First-principles data

PBE+D3(BJ) gives a germanium dopant on an arsenic site in In3AsSb2 (P-3m1, no. 164) (on 1 of 4 sublattice sites) (remark: doubtful) an average DOS within approximately ±0.4 eV of the Fermi level of 0.502 states/eV per atom.
r2SCAN meta-GGA predicts that a sulfur dopant on a nitrogen site (next to 1 Cr and 5 Ti) in Ti3CrN4 (P4/mmm, no. 123) (on 1 of 16 sublattice sites) has an average DOS within approximately ±0.4 eV of the Fermi level of 0.418 states/eV per atom, a degree of spin polarisation around EF of 0.45 %, a total magnetization of the cell of 0.615 Bohr magnetons and a highest spin moment of any atom of 2.828 Bohr magnetons.
DFT (PBE) gives Hf substituting for Ti in FeB-type TiSi (Pnma) (1 in 16) an average DOS within approximately ±0.4 eV of the Fermi level of 0.417 states/eV per atom.
DFT (PBEsol) gives In substituting for Mg in MgCu4Sn (F-43m) (1 in 4) an average DOS within approximately ±0.4 eV of the Fermi level of 0.179 states/eV per atom.
DFT (PBE) predicts that an oxygen dopant on a nitrogen site (next to 2 Hf and 4 Zr) in HfZr4N5 (I4/m, no. 87) (on 1 of 20 sublattice sites) has an average DOS within approximately ±0.4 eV of the Fermi level of 0.339 states/eV per atom.
DFT (PBE) predicts that Zr6CN5 (C2/m) has an average DOS within approximately ±0.4 eV of the Fermi level of 0.299 states/eV per atom.
DFT (PBEsol) gives Nb4P4Se3S (C2, no. 5) an average DOS within approximately ±0.4 eV of the Fermi level of 0.496 states/eV per atom and an energy of mixing ΔE_mix (reference states: NbPSe and NbPS, both in space group Immm) of 7.415 meV/atom.
rev-vdW-DF2 gives GeSi7C4 (P3m1) an average DOS within approximately ±0.4 eV of the Fermi level of 0.192 states/eV per atom.
AM05 gives Pb substituting for Ag (site 2 of 2) in 4H-Ag (P63/mmc) (1 in 36) an average DOS within approximately ±0.4 eV of the Fermi level of 0.253 states/eV per atom.
r2SCAN meta-GGA predicts that a neutral Si-on-Co antisite in CoNiSi4 (C2/m) (36-atom cell) has an average DOS within approximately ±0.4 eV of the Fermi level of 0.253 states/eV per atom.
DFT-LDA predicts that CoCuAl4 (P4/mmm, no. 123) has an average DOS within approximately ±0.4 eV of the Fermi level of 0.463 states/eV per atom.
r2SCAN meta-GGA predicts that MnCoNi6 (P4/mmm) has an average DOS within approximately ±0.4 eV of the Fermi level of 0.838 states/eV per atom, a degree of spin polarisation around EF of -64.19 % and a highest spin moment of any atom of 3.627 Bohr magnetons.
PBE+D3(BJ) predicts that a neutral Te vacancy in HfSeTe (P3m1) (27-atom cell) has an average DOS within approximately ±0.4 eV of the Fermi level of 0.337 states/eV per atom.
r2SCAN meta-GGA predicts that a niobium dopant on a tantalum site in ScTaC2 (R-3m, no. 166) (on 1 of 7 sublattice sites) has an average DOS within approximately ±0.4 eV of the Fermi level of 0.139 states/eV per atom.
DFT (PBE) predicts that Al substituting for Cd in CdSnSbBi (R3m) (25% Al) has an average DOS within approximately ±0.4 eV of the Fermi level of 0.194 states/eV per atom.
DFT (PBEsol) predicts that a molybdenum dopant on a tantalum site in Ta2NbC3 (P-3m1, no. 164) (on 1 of 8 sublattice sites) has an average DOS within approximately ±0.4 eV of the Fermi level of 0.331 states/eV per atom.
DFT (PBE) predicts that GeFe2O4 (Fd-3m, no. 227) has an average DOS within approximately ±0.4 eV of the Fermi level of 0.480 states/eV per atom, a degree of spin polarisation around EF of -98.49 % and a highest spin moment of any atom of 3.436 Bohr magnetons. Experimentally, it has an ordered moment of 3 μB (for Fe, give or take 0.1, in a non-coplanar order with six propagation vectors, by neutron diffraction, on a single crystal).
DFT (PBEsol) predicts that a phosphorus dopant on a germanium site (next to 1 Si and 3 Sn) in Sn2SiGe3 (P3m1, no. 156) (on 1 of 12 sublattice sites) has an average DOS within approximately ±0.4 eV of the Fermi level of 0.159 states/eV per atom.
GFN1-xTB (tight binding) predicts that a chlorine dopant on a selenium site in MoNbS2Se2 (P-6m2, no. 187) (on 1 of 8 sublattice sites) has an average DOS within approximately ±0.4 eV of the Fermi level of 0.415 states/eV per atom.
DFT (PBEsol) gives an antimony dopant on a silicon site (site 4 of 8) in ZrTi2TaSi8 (Pmm2, no. 25) (12.5% Sb doping) an average DOS within approximately ±0.4 eV of the Fermi level of 0.476 states/eV per atom.
DFT (PBEsol) predicts that Si2CGe (R3m, no. 160) has an average DOS within approximately ±0.4 eV of the Fermi level of 0.205 states/eV per atom.
DFT (PBE) gives a neutral Ru-on-Ni antisite in RuNiAl3 (I4mm) (25-atom cell) an average DOS within approximately ±0.4 eV of the Fermi level of 0.311 states/eV per atom.
DFT (PBE) predicts that a gallium dopant on an iron site in FeCoSi4 (R-3m, no. 166) (on 1 of 4 sublattice sites) has an average DOS within approximately ±0.4 eV of the Fermi level of 0.419 states/eV per atom.
DFT (PBEsol) predicts that Cs2HfTiBr6 (P-3m1, no. 164) has an average DOS within approximately ±0.4 eV of the Fermi level of 0.414 states/eV per atom, a degree of spin polarisation around EF of 9.95 % and a highest spin moment of any atom of 1.032 Bohr magnetons.